Calculated properties

[HSE06+D3] monoclinic C5H10N2S2 (C2/c): calculated band-gap energy = 4.75 eV
[r2SCAN meta-GGA] monoclinic B3O15P3PbSr2 (C2), under uniaxial strain of +3% in the [100] direction, other dimensions fixed (remark: doubtful): electron effective mass = 2.79 mₑ
[PBEsol+D3(BJ)] triclinic AlPSe2Te2 (P1): calculated E_g (direct) = 1.029 eV
[OFR2] BiTe (Fm-3m), -0.75% biaxial strain in the (001) plane: mean atomic volume = 32.3 Å³ per atom; vs measured: unstrained BiTe (Fm-3m): volume = 33.85 Å³/atom (diffraction)